According to PBE, C3 Nb4 V2 (P-3m1) has a V/N of 13.1 Å3/atom.
According to PBE, Ba3 O9 Sn2 Zr1 (Cmmm) (-1.5% biaxial strain in the (001) plane) (remark: doubtful) has a directionally averaged hole effective mass (harmonic mean) of 1.106 m₀ and an energy relative to the unstrained structure of 6.756 meV atom⁻¹.
At the RPBE level, CuPt-ordered Ga2AsSb (R3m) shows an electronic density of states near the Fermi level (within about 0.2 eV) of 0.019 states/eV per atom.
At the HSE06@PBE level, BeSO4 (I-4) shows a calculated band gap Eg of 8.91 eV.
At the PBEsol level, Al2 Au2 Th1 (P4/nmm) (+0.75% biaxial strain in the (110) plane) shows a frequency of the lowest Γ-point optical mode (negative values denote imaginary frequencies) of 52.98 cm-1.
At the r2SCAN level, W2Mo (Fmmm) shows a longest W bond length in the first coordination shell of 2.748 Å.
In the lab, Ca3WO6 (P21/c) at ambient pressure shows a static permittivity of 15.3 (polycrystal, microwave dielectric measurement). According to PBEsol, Ca3WO6 (tricalcium tungstate) (R-3) (at 4 GPa) has a static dielectric constant of 12.8.
According to PBEsol, In1 Li4 O6 V1 (Cm) (-0.5% biaxial strain in the (001) plane) has an energy relative to the unstrained structure of 0.231 meV atom⁻¹ and an average in-plane stress (tensile positive) of -0.449 GPa.